Simulation summary

Within DD-RSH-CAM with spin-orbit coupling, orthorhombic Cs2Cd3S4 [Ccce] is found to have a calculated excess of the smallest direct bandgap over the fundamental bandgap at the DD-RSH-CAM level of 0.00 eV.

Within r²SCAN+rVV10, rhombohedral CdIn31P31Te [R3m] is found to have a theoretical density of 4.80 g/cm^3, a signed distance to the hull of all other phases (positive above) of 13 meV atom⁻¹ and a cohesive energy of the solid of 3.40 eV atom⁻¹.

orthorhombic BaI2 was studied in HSE, where its V/N equals 43.4 A^3/atom. Measurements on BaI2 (Pnma) find a volume of 42.18 Å³/atom (diffraction).

Within r²SCAN, Na2HgGeO4 [Pmn21] is found to have a rigidity modulus of 20 GPa and an elastic modulus (E) of 55 GPa.

Ca7Cu8NiO16 [Fmm2] was studied in r²SCAN+U, where its magnetization M equals 0.00 μB per atom.

Within r²SCAN, monoclinic YNb2C3 [C2/m] is found to have a rigidity modulus of 173 GPa and an elastic modulus (E) of 418 GPa.

monoclinic Zn2Si5O12 [C2] was studied in r²SCAN+rVV10, where its formation enthalpy equals -2.73 eV atom⁻¹.

tetragonal CaF2 [P4_2/mnm] (spin-restricted) was studied in r²SCAN+rVV10, where its theoretical density equals 2.76 g/cm^3 and its cohesive energy of the solid equals 5.52 eV atom⁻¹. Experiment gives CaF2 (CaF2 type, Fm-3m) a density of 3.18 g/cm³. Experiment gives CaF2 (Fm-3m) a cohesive energy of 370.6 kcal/mol.

cubic RhAuZn2 [Fm-3m] was studied in r²SCAN, where its magnetization M equals 0.00 μB per atom.

rhombohedral K4Sn3GeO6 [R3] was studied in HSE, where its calculated smallest valence-to-conduction band separation at the same k-point equals 1.62 eV and its calculated band-gap energy (incl. SOC) equals 1.60 eV.

Within r²SCAN+rVV10, a (0001) slab of hexagonal SiTe2 [P6_3mc] is found to have a surface formation energy of 0.16 J m⁻².

Ag3ScSb2S6 [R-3] was studied in r²SCAN+rVV10, where its theoretical density equals 4.46 g/cm^3 and its cohesive energy of the solid equals 3.73 eV atom⁻¹.

Within r²SCAN, KCu2NbS4 [Ama2] is found to have a formation enthalpy of -1.00 eV atom⁻¹.

trigonal Fe2Si [P-3m1] was studied in r²SCAN, where its theoretical density equals 7.33 g/cm^3, its signed distance to the hull of all other phases (positive above) equals 18 meV atom⁻¹, its cohesive energy of the solid equals 4.87 eV atom⁻¹ and its total DOS at the Fermi energy equals 0.27 per eV per atom. Measurements on Fe2Si (phase not stated) find a density of 7 g/cm³.

Within r²SCAN, tetragonal KPt2Zn4 [P4/mmm] is found to have a magnetization M of 0.00 μB per atom.

monoclinic Nb3VO10 [C2/c] was studied in r²SCAN, where its magnetization M equals 0.00 μB per atom.